Simulation summary

According to PBE+D3(BJ), GeTe2O6 (P21/c) has a theoretical smallest direct gap of 4.067 eV.

According to PW91, a freestanding sheet of BN has a theoretical smallest direct gap of 4.701 eV.

At the r2SCAN+D3(BJ) level, Mg2SSe (P3m1, #156) (2 GPa) shows a theoretical smallest direct gap of 3.768 eV.

At the HSE06@PBE level, HfZrSiGeO8 (I-4m2, #119) (uniaxial strain ε = +3% along [110]) shows a theoretical smallest direct gap of 6.592 eV.

As measured, BiTaO4 (P-1) has a band gap of 3.06 eV (powder, UV-vis diffuse reflectance). According to HSE, BiTaO4 (Pbcn, #60) has a theoretical smallest direct gap of 4.270 eV.

According to PW91, GaAlN2 (Pmn21) has a theoretical smallest direct gap of 3.040 eV.

According to r2SCAN+rVV10, WMoS2Te2 (P3m1, #156) has a theoretical smallest direct gap of 1.237 eV.

Experiment gives MgO (rock salt, Fm-3m) at ambient pressure a band gap of 7.83 eV. According to PBE0@PBE, rock-salt MgO (4.5 GPa) has a theoretical smallest direct gap of 7.591 eV.

According to HSE06@PBE, BaMgOS (R3m, #160) has a theoretical smallest direct gap of 3.714 eV.

At the HSE06@PBE level, W2MoO9 (Cmmm) (+2.4% biaxial strain in the (001) plane) shows a theoretical smallest direct gap of 2.409 eV.

At the GGA-PBE level, cubic perovskite PbZrO3 shows a theoretical smallest direct gap of 2.377 eV.

As measured, unstrained SrTiO3 (cubic perovskite, Pm-3m) has a smallest direct gap of 3.75 eV. According to GW (G₀W₀@PBE), cubic SrTiO3 ((001) biaxial strain, ε = +0.5%) has a theoretical smallest direct gap of 3.541 eV.

At the r²SCAN level, a sheet of MoWSe4 (remark: doubtful: the gap is so narrow that the bands may be crossed or inverted) shows a theoretical smallest direct gap of 0.090 eV.

As measured, unstrained AlSb (F-43m) has a smallest direct gap of 2.15 eV. At the GGA-PBEsol level, wurtzite AlSb (P63mc) (-2.25% biaxial strain in the (10-10) plane) shows a theoretical smallest direct gap of 0.718 eV.

According to GGA-PBE, Hf2TiO6 (I4/mmm, #139) (16 GPa) has a theoretical smallest direct gap of 1.651 eV.

At the HSE level, cubic PbTiO3 (Pm-3m, #221) (optimized from Pm-3m input geometry) shows a theoretical smallest direct gap of 2.740 eV.